Computed values

We ran PET-OMat-S (machine-learned potential) on ordered Hf$_{0.5}$Zr$_{1.5}$Pd in P4mm and found that its formation energy is -0.5 eV/atom. We ran r2SCAN on Ca$_2$O$_2$Cl$_3$ in C2/m (-2% [100] uniaxial strain) and found that its volume is 22 Å³/atom. When MgCu$_2$GeTe$_4$ in I$\bar{4}$ is calculated with r2SCAN, the shear modulus (Hill average) is 21.59 GPa, the Young's modulus (Hill average) is 56.54 GPa, the elastic constant C11 is 67.65 GPa, the elastic constant C12 is 39.57 GPa and the elastic constant C13 is 40.28 GPa. We ran vdW-DF-C09 on BaSb2O6 in P4/mmm (-1% biaxial strain in the (001) plane) and found that its calculated band gap is 0.0 eV. When TaSc$_2$AsO$_8$ in Cmmm is calculated with N12, the electron effective mass is 0.74 m_e. When the barium cobalt antimonide BaCo$_2$Sb$_2$ in I4/mmm (keeping the BaRh$_2$Sb$_2$ lattice) is calculated with r2SCAN (remark: without LO-TO splitting), the highest zone-center phonon is 231 cm-1. We ran PBEsol on BaPt2Ni in R-3m (on the lattice of BaIr2Ni) and found that its resistivity at 300 K is 18 μΩ cm. When the silver tantalum chloride AgTaCl$_6$ in R$\bar{3}$ (biaxial ε$_∥$ = +1.5%, (0001) plane) is calculated with BEEF-vdW, the energy relative to the unstrained cell is 0.550 meV/atom and the mean in-plane stress, positive in tension is 0.391 GPa. When HfSnPtS6 in P3m1 is calculated with r2SCAN+D3(BJ), the lowest optical phonon at the zone centre (negative if imaginary) is 22.23 cm⁻¹. We ran PET-OMAD-S (machine-learned potential) on the barium copper antimonide BaCuSb in P$\bar{6}$m2 and found that its volume is 28 Å³/atom. When Fe3Ge in Pm-3m (-1.6% biaxial strain in the (001) plane) is calculated with PBEsol, the density of states within about 0.2 eV of the Fermi level is 0.782 states/eV per atom, the mean Fermi velocity is 2.328 10⁵ m/s, the spin polarisation near the Fermi level is -62.50 %, the largest spin moment on one atom is 2.177 μB, the energy relative to the unstrained cell is 3.572 meV/atom and the mean in-plane stress, positive in tension is -3.403 GPa. Experiment gives unstrained Fe3Ge (Pm-3m) an ordered moment of 2.2 μB (for Fe, magnetization and Mossbauer spectroscopy). We ran MACE-MPA-0 (machine-learned potential) on TaLaSrBaO$_6$ in R3 and found that its bulk modulus is 116 GPa. We ran PBEsol on hexagonal yttrium disilicide and found that its density of states within about 0.2 eV of the Fermi level is 0.579 states/eV per atom and its mean Fermi velocity is 6.967 10⁵ m/s. We ran r2SCAN on scheelite-type yttrium vanadate (+1% [001] uniaxial strain) (remark: without LO-TO splitting) and found that its highest zone-center phonon is 846 cm-1. Measurements on unstrained YVO4 (I41/a) find a highest zone-centre phonon of 829 cm⁻¹ (Raman). We ran PBEsol+DMFT on Ti3C2Al in P63/mmc and found that its largest lasting moment of a d shell in the paramagnet is 0.065 μB, its largest instantaneous moment of a d shell is 1.530 μB and its mass enhancement of the quasiparticles is 1.091. We ran r2SCAN on intermetallic MnNi$_5$ in Cmmm and found that its magnetic moment is 1.2 μB/atom. When the scandium palladium copper germanide ScPdCuGe$_2$ in I$\bar{4}$m2 (-3.6% equibiaxial strain in (001), other strain components zero) is calculated with WC, the density of states within about 0.2 eV of the Fermi level is 0.358 states/eV per atom, the energy relative to the unstrained cell is 34.91 meV/atom and the mean in-plane stress, positive in tension is -10.50 GPa. We ran r2SCAN on 2H-SiC in P63mc (+1.5% biaxial strain in the (11-20) plane) and found that its lattice constant a is 3.106 Å, its lattice constant c is 5.123 Å, its density is 3.141 g/cm³, its mean distance to the nearest neighbour is 1.892 Å, its shortest distance from C to its first shell of neighbours is 1.892 Å and its longest distance from C to its first shell of neighbours is 1.922 Å. Experimentally, unstrained SiC (2H (wurtzite), P63mc) has a = 3.08, c = 5.05 Å. Experimentally, unstrained SiC (2H wurtzite, P63mc) has a density of 3.2 g/cm³ (single crystal, X-ray density, X-ray diffraction). We ran MS1 on Al5As4Sb in I-4m2 (+0.5% uniaxial strain along [001]) and found that its volume is 25 Å³/atom. We ran r2SCAN on F6 Hg1 Pt1 in R-3 and found that its density is 7.485 g/cm³, its mean distance to the nearest neighbour is 1.989 Å, its lattice constant a is 5.127 Å, its lattice constant c is 14.90 Å and its mean distance from the Pt site to its 6 nearest neighbours is 1.943 Å. In the lab, it shows a density of 7.55 g/cm³ (LiSbF6 type, powder) and a = 5.13, c = 14.81 Å (LiSbF6 type, powder). We ran optB88-vdW on intermetallic InSn in P4/mmm (+2% [100] uniaxial strain) (remark: doubtful: the k-mesh, or the interpolation on it, may be too coarse) and found that its lowest optical phonon at the zone centre (negative if imaginary) is 22.14 cm⁻¹. We ran SevenNet-0 (machine-learned potential) on ordered BaPdSi$_{0.5}$Ge$_{2.5}$ in Amm2 and found that its volume is 22 Å³/atom. We ran r2SCAN on the titanium germanide TiGe in P6$_3$/mmc and found that its resistivity times mean free path, ρλ (in the basal plane) is 43.08 10⁻¹⁶ Ω m² and its resistivity times mean free path, ρλ (along c) is 32.05 10⁻¹⁶ Ω m². We ran rev-vdW-DF2 on the hafnium zinc nitride Hf$_2$ZnN in P6$_3$/mmc (P = 4.5 GPa) and found that its volume is 15 Å³/atom.